L21 Zr2TiAl: theory against experiment

Lattice constant a
- calculated, PBEsol: 6.748 Å
- calculated, r²SCAN: 6.855 Å
- lab: 6.842 Å